We ran PET-OMAD-S (machine-learned potential) on AlBP2 (R3m) and found that its volume is 15.8 Å³ per atom. We ran PBEsol on intermetallic Sr5Mg (P-62m) and found that its volume is 46.0 Å³ per atom. We ran PBEsol on NaCP (Cc) and found that its volume is 20.9 Å³ per atom. When SiPb (Iba2) is calculated with PBEsol, the volume is 26.6 Å³ per atom. We ran MACE-MPA-0 (machine-learned potential) on hexagonal SrAl2O4 (P6_322) and found that its volume is 14.5 Å³ per atom. As measured, SrAl2O4 (P21) has a volume of 13.71 Å³/atom (diffraction). When intermetallic HfRu2Cd (P4/mmm) is calculated with HSE06, the volume is 16.4 Å³ per atom. We ran r2SCAN on the scandium indium nitride Sc4In3N7 (R-3m) and found that its volume is 11.9 Å³ per atom. When the manganese sulfide MnS (I-4m2) is calculated with AM05, the volume is 19.5 Å³ per atom. Experiment gives MnS (F-43m) a volume of 21.95 Å³/atom (diffraction).